Simulation summary

| Formula | Space group | Functional | V/N [Å^3/atom] | experiment |
|---|---|---|---|---|
| Mn₃TeO₆ (manganese orthotellurate) | R3̄ | r²SCAN+rVV10 | 12 | volume = 12.11 Å³/atom (293 K, diffraction) |